When CuFe₅O₉ (P-1, no. 2) is calculated with r2SCAN+U, the volume is 10.0 Å³/atom. When SrPbSiO₅ (C2/c, no. 15) is calculated with r²SCAN, the volume is 13.7 Å³/atom. We ran r2SCANh on yttrium(III) sulfide (Y₂S₃) (Fddd, no. 70) and found that its volume is 26.0 Å³/atom. Experimentally, Y2S3 (P21/m) has a volume of 23.57 Å³/atom (293 K, diffraction). When Zr₅Ir₃Au₇ (Imm2, no. 44) is calculated with r²SCAN, the volume is 18.1 Å³/atom.